DFT results

Crystal  Symmetry  experimental value  Functional  ΔH_f [eV atom⁻¹]
Ag4Zn3  I4/mmm  -  r²SCAN+rVV10  0.0
PrAgGa2  R-3m  -  DFT (r2SCAN)  -0.5
Magnéli phase V5O9  P-1  formation enthalpy = -3393 kJ/mol (powder, 298.15 K, combustion calorimetry)  r²SCAN+U  -2.5
Ba3Cd2Sn3  Cmcm  -  DFT (r2SCAN)  -0.7